Computed values

Task: estimate the SevenNet-0 (machine-learned potential) result for rhombohedral Nb2CoCuAl4 in R-3m.
Answer: average volume per atom 14.8 Å^3/atom

Q: What does r2SCAN meta-GGA give for Sr2ScTaO6 in P4/mmm (+1.5% uniaxial strain along [001])?
A: The average volume per atom is 13.5 Å^3/atom.

Task: estimate the MACE-MPA-0+D3(BJ) (machine-learned potential) result for monoclinic SnGe5Se12 in C2 (uniaxial strain ∥ [100]: -1%).
Answer: average volume per atom 28.5 Å^3/atom

Task: estimate the r2SCAN meta-GGA result for rhombohedral Zr4N3 in R3m (+1.6% isotropic strain within the (0001) plane).
Answer: average volume per atom 14.2 Å^3/atom

Task: estimate the SOGGA result for hexagonal CeNi3B2 in P6/mmm.
Answer: average volume per atom 11.0 Å^3/atom

Q: What does r²SCAN+rVV10 give for monoclinic ZrMo2SnSe8 in P2/m (P = 4 GPa)?
A: The average volume per atom is 21.4 Å^3/atom.

Q: What does r²SCAN+rVV10 give for trigonal In2ZrF6 in P-31m (P = 3 GPa)?
A: The average volume per atom is 16.9 Å^3/atom.

Task: estimate the GGA-PBEsol result for tetragonal Ir2ZnAl in P4/mmm.
Answer: average volume per atom 13.3 Å^3/atom

Q: What does GGA-PBEsol give for tetragonal ScAuAg in I4mm?
A: The average volume per atom is 17.9 Å^3/atom.

Q: What does r2SCAN meta-GGA give for rhombohedral Nb3Ru4In in R-3m (-1.5% isotropic strain within the (0001) plane)?
A: The average volume per atom is 15.6 Å^3/atom.

Task: estimate the MS-PBEl result for TiRu5Al4 in P4/mmm.
Answer: average volume per atom 13.6 Å^3/atom

Q: What does SevenNet-0+D3(BJ) (machine-learned potential) give for orthorhombic C5BCl2MnO5 in Fdd2?
A: The average volume per atom is 17.2 Å^3/atom.
When it is measured, the volume is 17.30 Å³/atom (173 K, diffraction).

Task: estimate the OFR2 result for tetragonal NiTeO in P4/nmm.
Answer: average volume per atom 17.5 Å^3/atom

Q: What does HSE06 hybrid DFT give for Na4GaBr5 in C2/m?
A: The average volume per atom is 28.0 Å^3/atom.

Task: estimate the GGA-PBEsol result for hexagonal Li6AsBi in P-6m2.
Answer: average volume per atom 18.2 Å^3/atom

Q: What does EAM (force field) give for rhombohedral WAl5 in R32 (+2% isotropic strain within the (10-10) plane)?
A: The average volume per atom is 17.4 Å^3/atom.

Task: estimate the MACE-MPA-0 (machine-learned potential) result for orthorhombic perovskite CaVO3.
Answer: average volume per atom 11.3 Å^3/atom

Task: estimate the PET-OMat-S (machine-learned potential) result for rhombohedral Ba3PdO4 in R-3c.
Answer: average volume per atom 19.8 Å^3/atom

Task: estimate the r²SCAN+D3(BJ) result for monoclinic C26H16O2 in P21/c (+1% isotropic strain within the (010) plane).
Answer: average volume per atom 9.7 Å^3/atom
Experimentally, unstrained C26H16O2 (P21/c) has a volume of 10.26 Å³/atom (296 K, diffraction).

Q: What does MACE-MPA-0+D3(BJ) (machine-learned potential) give for tetragonal Ca2HfTiO6 in I4/m?
A: The average volume per atom is 12.1 Å^3/atom.

Q: What does r2SCAN meta-GGA give for monoclinic Au2AgCu2In2 in C2/m?
A: The average volume per atom is 17.1 Å^3/atom.

Task: estimate the HSE06 hybrid DFT result for YCu in Cmcm.
Answer: average volume per atom 22.0 Å^3/atom

Task: estimate the r2SCAN meta-GGA result for CuGaSiSe4 in C2.
Answer: average volume per atom 23.3 Å^3/atom

Q: What does GGA-PBEsol give for monoclinic Cd5Mg2STe6 in Cm?
A: The average volume per atom is 32.4 Å^3/atom.